[r2SCAN] LaMnSi₂O₇ (Cmme, #67): net moment = 0.00 μB per atom
[Stillinger-Weber (force field)] ordered ZnS₀.₅Se₀.₂₅Te₀.₂₅ (P3m1, #156): volume = 23.0 Å³ per atom
[r2SCAN] La₂Ti₃AuSi₄ (P-4m2, #115): density of states within about 0.2 eV of the Fermi level = 0.814 states/eV per atom
[PBE] BaCaCu2Se4 (P4/mmm): volume = 25.8 Å³ per atom
[r2SCAN] WTiRu₂O₈ (P2/m, #10): density of states within about 0.4 eV of the Fermi level = 0.518 states/eV per atom
[PBE] Ga₂B₃N₃P₂ (Cm, #8), under an applied pressure of 10 GPa: longest distance from N to its first shell of neighbours = 1.799 Å, change in volume = -5.013 %
[MACE-MPA-0 (machine-learned potential)] ZnSnO₃ (zinc metastannate) (R32, #155), under biaxial strain of +2% in the (0001) plane, other dimensions fixed: energy relative to the unstrained cell = 10.80 meV/atom, mean in-plane stress, positive in tension = 6.959 GPa
[MACE-MPA-0 (machine-learned potential)] RbLaMn₄As₄ (C2/m, #12), shear strain of +6.75% between the [010] and [001] directions: energy relative to the unstrained cell = 11.60 meV/atom, shear stress = 2.795 GPa
[rev-vdW-DF2] NbWSe₃Te (P3m1, #156), (0001) plane strained biaxially by -2%: volume = 21.7 Å³ per atom
[PBE+D4] InAl₂Sb₂As (P3m1, #156): energy of formation = -0.15 eV per atom
[PBEsol] NbP (niobium phosphide) (I4₁md, #109), under biaxial strain of -2.4% in the (100) plane, other dimensions fixed: mean distance to the nearest neighbour = 2.478 Å, shortest distance from Nb to its first shell of neighbours = 2.471 Å, longest distance from Nb to its first shell of neighbours = 2.487 Å
[SevenNet-l3i5 (machine-learned potential)] YCd₄PO₄ (P4/mmm, #123): bulk modulus = 94 GPa
[PBEsol] MgSe₂O₅ (magnesium diselenite) (C2/c, #15), uniaxial strain ε = -1.2% along [001]: energy relative to the unstrained cell = 0.386 meV/atom, uniaxial stress, positive in tension = -0.537 GPa
[LDA] Cs₂Se₃ (Cmc2₁, #36): mean electron mass = 0.47 electron masses
[PBE] Cs₃CeF₆ (Fm-3m, #225): net moment = 0.10 μB per atom
[PBEsol] VWTe₄, atomically thin sheet, fixed TaWTe₄ cell: mean distance to the nearest neighbour = 2.688 Å, height between the outermost atoms = 3.577 Å, mean distance from the V site to its 6 nearest neighbours = 2.684 Å
[PBEsol] KAgPdBr₄ (Pmmm, #47): theoretical smallest direct gap = 0.909 eV
[LAK] K2SnGeCl6 (Pm), -0.75% biaxial strain in the (100) plane (remark: doubtful): hole mass (harmonic mean over directions) = 1.064 m_e
[r2SCAN] Ti3Si5C8 (P-4), on the lattice of Zr3Si5C8: mean electron mass = 0.74 electron masses
[SevenNet-0 (machine-learned potential)] ordered Hg₀.₅Zn₀.₅Se (P3m1, #156), under biaxial strain of +1.6% in the (0001) plane, other dimensions fixed: energy relative to the unstrained cell = 4.408 meV/atom, mean in-plane stress, positive in tension = 1.575 GPa
[rev-vdW-DF2] ordered W₀.₅Mo₀.₅S₂ (P-6m2, #187), uniaxial strain ε = +3% along [11-20]: lattice constant a = 3.176 Å, lattice constant c = 12.30 Å, density = 6.194 g/cm³, mean distance to the nearest neighbour = 2.404 Å, shortest distance from S to its first shell of neighbours = 2.401 Å, longest distance from S to its first shell of neighbours = 2.432 Å
[PBE] ordered RuCl₁.₅Br₁.₅ (Pm, #6) (remark: doubtful): density of states within about 0.4 eV of the Fermi level = 0.604 states/eV per atom
[LDA] rock-salt NaF (Fm-3m), +2% uniaxial strain along [110]: energy relative to the unstrained cell = 1.165 meV/atom, uniaxial stress, positive in tension = 1.635 GPa
[MACE-MPA-0 (machine-learned potential)] K₅Sr₂Bi₃ (I4/mmm, #139): volume = 44.8 Å³ per atom
[TPSS] HfTi₂O₆ (C222, #21), under an applied pressure of 4 GPa: theoretical smallest direct gap = 4.236 eV
[PBE] GeSi2N4 (Pm), -0.75% biaxial strain in the (100) plane: volume = 11.2 Å³ per atom
[PBE] epsilon-cobalt monosilicide (remark: doubtful): elastic constant C12 = 145.5 GPa, Poisson's ratio (Hill average) = 0.274, longitudinal speed of sound in a polycrystal = 7.514 km/s [experiment: C12 = 133.2 GPa (single crystal, 6.5 K, sound velocities)]
[HSE06@PBE] Cd₂ZnTe₃ (I-4m2, #119): theoretical band gap = 1.58 eV
[PBE] La₂NiO₄ (Fmmm, #69), shear strain of +4.5% between the [110] and [001] directions: mean distance to the nearest neighbour = 2.139 Å, shortest distance from La to its first shell of neighbours = 2.332 Å, longest distance from La to its first shell of neighbours = 2.854 Å
[PBE] MgY4ScRh2 (R-3m): volume = 23.4 Å³ per atom
[PBEsol] LiPb (Pmmn) (remark: doubtful): energy relative to the P-6m2 order = 16.86 meV/atom
[PBE] TiNiCoAl (P4mm, #99): volume = 12.8 Å³ per atom